First-principles data

DFT-PBE run on ZrGe (101̄0) [P6₃/mmc], 13.2 Å thick film finished: ⟨dNN⟩ = 2.744 Å, distance between the top and bottom atomic planes of the slab = 11.78 Å, minimum distance between any two atoms = 2.719 Å
r2SCAN+D3(BJ) run on BaSeS3 [P21/m], (001) surface, 13.6 Å film (remark: doubtful: it includes the strain energy of another functional's geometry) finished: surface energy = 0.31 J/m^2
DFT-PBEsol run on FeCoB [Ima2] finished: total magnetic moment per atom = 0.98 μB per atom
MACE-MPA-0 (machine-learned potential) run on TiSb₂ [I4/mcm], Ge_Sb center, 1 of 16 replaced finished: energy of substitution = 0.47 eV
DFT (LDA) run on TiNbRu2 [P4/mmm], (110) surface, 4.3 Å film (remark: doubtful: it includes the strain energy of another functional's geometry) finished: surface energy = 2.55 J/m^2
r2SCAN+D3(BJ) run on Bi₄Sb₂Te₉ [C2/m], 2D slab, 2L (remark: doubtful) finished: cleaving energy = 0.29 J/m^2
DFT-PBE run on PdAuSn₂ (112̄0) [P3̄m1], 6.4 Å thick film finished: surface energy = 0.74 J/m^2
DFT-PBE run on InGaNSb [R3m], neutral Ga interstitial, 28-atom cell, from the pure elements (remark: doubtful: it includes the strain energy of another functional's geometry) finished: defect formation energy = 1.86 eV
DFT-r2SCAN run on Mg₃Cu₅ [C222] (remark: doubtful: it includes the strain energy of another functional's geometry) finished: formation energy from the elements = -0.01 eV/atom
DFT-r2SCAN run on KAg₃Se₂ [C2/m] finished: unit-cell parameter a = 16.54 Å, length of lattice vector b = 4.369 Å, cell length c = 8.866 Å, density = 5.960 g/cm^3, ⟨dNN⟩ = 2.751 Å, β (conventional cell) = 115.1 degrees [expt.: a = 16.61, b = 4.384, c = 8.759 Å (crystal structure determination, on the paper's own axes)]
vdW-DF-cx run on B2NP [R3m], (11-20) surface, 7.2 Å film finished: ionization potential (IP) = 5.06 eV
DFT-r2SCAN run on silver subfluoride (Ag₂F), H_F center, doped with 25% hydrogen finished: unit-cell parameter a = 2.985 Å, cell length c = 5.710 Å, mean dopant–neighbour distance over the 6 closest atoms = 2.433 Å, volume change per atom = -0.893 %
SevenNet-l3i5 (machine-learned potential) run on PtZnGa₂Al₂ [R3m] finished: softest optical mode frequency at q = 0 (negative if unstable) = 46.52 cm⁻¹
DFT-r2SCAN run on Pd₂PtCo₃O₆ [C2/m] finished: D(E) averaged from about 0.4 eV below to about 0.4 eV above EF = 0.166 states/eV per atom
PBE+D3 run on Mg₂SnBr₆ [C2/m], 2D slab, 2L finished: computed band gap = 2.83 eV
DFT (LDA) run on MnFe2Ni3 [P2/m], (001) surface, 6.1 Å film (remark: doubtful: it includes the strain energy of another functional's geometry) finished: surface energy = 3.18 J/m^2